| Crystal | Space group | System | lab value | Functional | Energy of formation [eV/atom] |
|---|---|---|---|---|---|
| tetragonal HfMoN | No. 129 | - | - | r2SCAN | -1.3 |
| trigonal Zr$_{3}$Tc$_{2}$Zn | No. 164 | - | - | r2SCAN | -0.4 |
| hexagonal MnIr | No. 187 | - | - | r2SCAN | -0.4 |
| L12 Cu$_{3}$Au | No. 221 | - | formation enthalpy = -29 kJ/mol (320 K) | r2SCAN | 0.0 |
| WAl6Ge | P3 | no spin | - | r2SCAN | 0.0 |
| hexagonal Ti$_{2}$Ni$_{3}$Si | No. 194 | - | - | r2SCAN | -0.6 |
| Ag2CdBr4 | Cmmm | - | - | r2SCAN+rVV10 | -0.7 |
| orthorhombic C$_{2}$H$_{6}$Se$_{2}$ | No. 43 | - | - | r2SCAN+D4 | -0.1 |
| β-AgGaO$_{2}$ | - | - | - | r2SCAN+rVV10 | -1.4 |
| NaY(PO4)F | C2/m | - | - | r2SCAN | -3.2 |
| monoclinic Sc$_{2}$V$_{3}$O$_{8}$ | No. 12 | - | - | r2SCAN | -3.1 |
| orthorhombic ordered NiSn$_{0.5}$Si$_{0.5}$ | No. 57 | - | - | r2SCAN | -0.3 |
| orthorhombic Sr$_{2}$Pb$_{2}$CuFeO$_{6}$ | No. 30 | - | - | HSE06 | -1.8 |
| rhombohedral SmYS$_{2}$ | No. 166 | - | - | r2SCAN | -2.3 |
| monoclinic NdVO$_{3}$ | No. 11 | - | - | r2SCAN+U | -3.2 |
| orthorhombic BaAg$_{2}$Te$_{2}$ | No. 62 | - | - | r2SCAN+rVV10 | -0.9 |